{"formula": "F₆MnNi", "sg": "R3̄, no. 148", "xc": "r2SCAN+U", "largest atomic moment [μB]": 2.56, "magnetisation [T]": 0.64, "lead of parallel spins over the best other order [meV per magnetic atom]": 5, "expt.": "saturation moment per atom = 0.569 μB (LiSbF6 type, 4.2 K, magnetization vs 1/H)"}
{"formula": "protactinium tetrachloride", "sg": "I4₁/amd, no. 141", "xc": "r²SCAN", "largest atomic moment [μB]": 0.92, "magnetisation [T]": 0.00, "lead of parallel spins over the best other order [meV per magnetic atom]": -2}
{"formula": "NiSeO4", "sg": "Cmcm", "xc": "r2SCAN+rVV10", "largest atomic moment [μB]": 1.65, "magnetisation [T]": 0.00, "lead of parallel spins over the best other order [meV per magnetic atom]": -22}
{"formula": "Co₄MnY", "sg": "Cmmm, no. 65", "xc": "r²SCAN", "largest atomic moment [μB]": 3.62, "magnetisation [T]": 1.31, "size of the spin polarisation at Fermi level [%]": 58, "lead of parallel spins over the best other order [meV per magnetic atom]": 93}
{"formula": "Hg2Ni2SF6", "sg": "Fd-3m", "xc": "r²SCAN", "largest atomic moment [μB]": 1.72, "magnetisation [T]": 0.00, "lead of parallel spins over the best other order [meV per magnetic atom]": -23}
{"formula": "delafossite silver chromite", "xc": "r2SCAN+U", "largest atomic moment [μB]": 2.47, "magnetisation [T]": 0.00, "lead of parallel spins over the best other order [meV per magnetic atom]": -3.6}
{"formula": "D019 trinickel aluminide", "xc": "r²SCAN", "remark": "the magnetic order is undecided", "largest atomic moment [μB]": 0.38, "magnetisation [T]": 0.00, "size of the spin polarisation at Fermi level [%]": 0.0, "lead of parallel spins over the best other order [meV per magnetic atom]": -0.5, "expt.": "Ni3Al (L12, Pm-3m): saturation moment per atom = 0.0575 μB; Ni3Al (cubic Cu3Au type (L1_2), Pm-3m): ordered moment = 0.075 μB (for Ni, magnetisation)"}
{"formula": "Ni₂SiZr", "sg": "P6₃/mmc, no. 194", "xc": "r2SCAN+rVV10", "remark": "the magnetic order is undecided", "largest atomic moment [μB]": 0.10, "magnetisation [T]": 0.05, "size of the spin polarisation at Fermi level [%]": 37, "lead of parallel spins over the best other order [meV per magnetic atom]": 1}
{"formula": "Fe₄TiZr", "sg": "P3̄m1, no. 164", "xc": "r²SCAN", "largest atomic moment [μB]": 2.59, "magnetisation [T]": 0.97, "size of the spin polarisation at Fermi level [%]": 2}
{"formula": "Cl₃HgV", "sg": "Cmcm, no. 63", "xc": "r2SCAN+U+rVV10", "largest atomic moment [μB]": 1.75, "magnetisation [T]": 0.00, "lead of parallel spins over the best other order [meV per magnetic atom]": -12}
{"formula": "CoCuF₆", "sg": "P2₁/c, no. 14", "xc": "r2SCAN+U", "largest atomic moment [μB]": 3.08, "magnetisation [T]": 0.00}
{"formula": "CoHK₂O₅V", "sg": "P2₁, no. 4", "xc": "r2SCAN+U", "largest atomic moment [μB]": 2.47, "magnetisation [T]": 0.00, "lead of parallel spins over the best other order [meV per magnetic atom]": -19.4}